C6H21Cl3N2 (P21): calculated and measured properties

Volume. In the lab it is 9.87 Å³/atom (diffraction). Calculations give 9.35 Å³/atom with r2SCAN+rVV10.